DFT results

Zr8AgAuIn2 [C2/m] by r²SCAN+SOC → near-Fermi-level density of states (DOS, window half-width ≈ 0.4 eV) 0.874 states/eV per atom
ZnZr<sub>2</sub>N [C2/m] by DFT-LDA → near-Fermi-level density of states (DOS, window half-width ≈ 0.4 eV) 0.512 states/eV per atom
ZrTi3Co4Si4 [I4mm] by SCAN → near-Fermi-level density of states (DOS, window half-width ≈ 0.4 eV) 0.623 states/eV per atom
Al<sub>3</sub>Zn<sub>2</sub>Mg [P2/m] by HSE → near-Fermi-level density of states (DOS, window half-width ≈ 0.4 eV) 0.298 states/eV per atom
Fe<sub>5</sub>Zr [F-43m] by r²SCAN → near-Fermi-level density of states (DOS, window half-width ≈ 0.4 eV) 0.396 states/eV per atom, spin polarization around the Fermi energy -24.70 %, highest Gamma-point phonon wavenumber of the calculated cell 396.2 1/cm, largest on-site spin moment 3.061 Bohr magnetons
MgScTiCSn [Pmmm] by r²SCAN → near-Fermi-level density of states (DOS, window half-width ≈ 0.4 eV) 0.543 states/eV per atom, highest Gamma-point phonon wavenumber of the calculated cell 604.3 1/cm, mixing enthalpy with respect to P4/mmm MgSc<sub>2</sub>CSn and P4/mmm MgTi<sub>2</sub>CSn 22.04 meV per atom
Ti2SeO [P-62m] by GGA-PBEsol → near-Fermi-level density of states (DOS, window half-width ≈ 0.4 eV) 0.297 states/eV per atom, highest Gamma-point phonon wavenumber of the calculated cell 433.3 1/cm
rocksalt YSb [Fm-3m] by vdW-DF-C09 → near-Fermi-level density of states (DOS, window half-width ≈ 0.4 eV) 0.147 states/eV per atom
Nb4V2CuAu3 [Amm2] by r²SCAN → near-Fermi-level density of states (DOS, window half-width ≈ 0.4 eV) 0.675 states/eV per atom, mixing enthalpy with respect to I4/mmm Nb<sub>2</sub>VAu<sub>2</sub> and I4/mmm Nb<sub>2</sub>VCu<sub>2</sub> 1.905 meV per atom
Ti6Nb2CN [Fm-3m] by vdW-DF3-opt2 → near-Fermi-level density of states (DOS, window half-width ≈ 0.4 eV) 0.801 states/eV per atom, mixing enthalpy with respect to Pm-3m Ti<sub>3</sub>NbN and Pm-3m Ti<sub>3</sub>NbC -7.724 meV per atom
Zn<sub>2</sub>InY<sub>3</sub> [P4/mmm] by DFT-LDA → near-Fermi-level density of states (DOS, window half-width ≈ 0.4 eV) 0.802 states/eV per atom
WTaN<sub>2</sub> [P-6] by DFT-LDA → near-Fermi-level density of states (DOS, window half-width ≈ 0.4 eV) 0.448 states/eV per atom
LiTi2C [Cm] by GAM → near-Fermi-level density of states (DOS, window half-width ≈ 0.4 eV) 0.786 states/eV per atom
CdNSe<sub>3</sub> [R-3] by HSE06+D3(BJ) → near-Fermi-level density of states (DOS, window half-width ≈ 0.4 eV) 0.143 states/eV per atom
DyTi2Co2 [Fmmm] by GGA-PBEsol → near-Fermi-level density of states (DOS, window half-width ≈ 0.4 eV) 1.779 states/eV per atom, spin polarization around the Fermi energy -52.67 %, largest on-site spin moment 4.781 Bohr magnetons
Pt<sub>2</sub>PdZrSc<sub>2</sub> [C2/c], +1% equibiaxial strain in (001) by GGA-PBEsol → near-Fermi-level density of states (DOS, window half-width ≈ 0.4 eV) 0.524 states/eV per atom, energy relative to the unstrained structure 2.780 meV per atom, average in-plane stress (tensile positive) 2.436 GPa
AlB<sub>2</sub> [P6/mmm] by optB86b-vdW → near-Fermi-level density of states (DOS, window half-width ≈ 0.4 eV) 0.125 states/eV per atom, isotropically averaged Drude plasma energy 9.047 eV, basal-plane Drude plasma energy ħω_p 8.397 eV, free-carrier plasma energy in the c direction 10.22 eV, orientationally averaged ρλ figure of merit 9.003 10⁻¹⁶ Ω m², in-plane ρλ product 10.75 10⁻¹⁶ Ω m²
Pt<sub>4</sub>Sc<sub>2</sub>YLaMg<sub>2</sub> [C222] by GGA-PBEsol → near-Fermi-level density of states (DOS, window half-width ≈ 0.4 eV) 0.703 states/eV per atom, highest Gamma-point phonon wavenumber of the calculated cell 346.3 1/cm, mixing enthalpy with respect to I-4m2 MgLaScPt<sub>2</sub> and I-4m2 MgYScPt<sub>2</sub> -0.229 meV per atom
Ti<sub>2</sub>W<sub>2</sub>GeSi<sub>7</sub> [P4mm] by GGA-PBEsol → near-Fermi-level density of states (DOS, window half-width ≈ 0.4 eV) 0.344 states/eV per atom
ScY<sub>2</sub>ZnN [P4/mmm] by HSE → near-Fermi-level density of states (DOS, window half-width ≈ 0.4 eV) 0.422 states/eV per atom, highest Gamma-point phonon wavenumber of the calculated cell 507.3 1/cm
MoVTa<sub>10</sub> [C2/m] by HSE → near-Fermi-level density of states (DOS, window half-width ≈ 0.4 eV) 0.959 states/eV per atom
Sn<sub>2</sub>HgPb<sub>3</sub>Te<sub>6</sub> [Amm2] by MS-PBEl → near-Fermi-level density of states (DOS, window half-width ≈ 0.4 eV) 0.281 states/eV per atom
YSc2InP [P4/mmm] by HSE → near-Fermi-level density of states (DOS, window half-width ≈ 0.4 eV) 0.383 states/eV per atom, highest Gamma-point phonon wavenumber of the calculated cell 493.7 1/cm
SnGeMoSiO<sub>6</sub> [R3] by rVV10 → near-Fermi-level density of states (DOS, window half-width ≈ 0.4 eV) 0.320 states/eV per atom, spin polarization around the Fermi energy 99.19 %, VRH shear modulus G 16.58 GPa, Young's modulus (Voigt–Reuss–Hill average) 44.72 GPa, elastic modulus C<sub>11</sub> 150.1 GPa, elastic modulus C<sub>12</sub> 104.3 GPa
CoFe<sub>2</sub>VTa<sub>2</sub> [C2/m] by GGA-PBEsol → near-Fermi-level density of states (DOS, window half-width ≈ 0.4 eV) 1.186 states/eV per atom, spin polarization around the Fermi energy -3.96 %, VRH shear modulus G 112.0 GPa, Young's modulus (Voigt–Reuss–Hill average) 293.3 GPa, highest Gamma-point phonon wavenumber of the calculated cell 345.8 1/cm, largest on-site spin moment 0.410 Bohr magnetons
Mn4Zn3GaPb4 [Amm2] by AM05 (remark: not the ground state) → near-Fermi-level density of states (DOS, window half-width ≈ 0.4 eV) 0.706 states/eV per atom, spin polarization around the Fermi energy -35.29 %, largest on-site spin moment 3.349 Bohr magnetons
Al<sub>4</sub>HgCu [P4/mmm] by OFR2 → near-Fermi-level density of states (DOS, window half-width ≈ 0.4 eV) 0.293 states/eV per atom
L10 PtMn by optB88-vdW → near-Fermi-level density of states (DOS, window half-width ≈ 0.4 eV) 0.559 states/eV per atom, largest on-site spin moment 3.608 Bohr magnetons [experiment: ordered moment = 4.3 μB (for Mn, at room temperature)]
Cs4CdHgBr2 [Amm2] by HSEsol → near-Fermi-level density of states (DOS, window half-width ≈ 0.4 eV) 0.367 states/eV per atom
Mo<sub>4</sub>HfSe<sub>10</sub> [P-3m1], constrained to the HfSn<sub>4</sub>Se<sub>10</sub> lattice by TASK → near-Fermi-level density of states (DOS, window half-width ≈ 0.4 eV) 0.463 states/eV per atom, spin polarization around the Fermi energy 94.00 %, largest on-site spin moment 2.292 Bohr magnetons
La2Ru4SiGe3N2 [Amm2] by BEEF-vdW → near-Fermi-level density of states (DOS, window half-width ≈ 0.4 eV) 0.529 states/eV per atom
In<sub>6</sub>N<sub>3</sub>PAs<sub>2</sub> [P31m], at 2 GPa by GGA-PBEsol → near-Fermi-level density of states (DOS, window half-width ≈ 0.4 eV) 0.153 states/eV per atom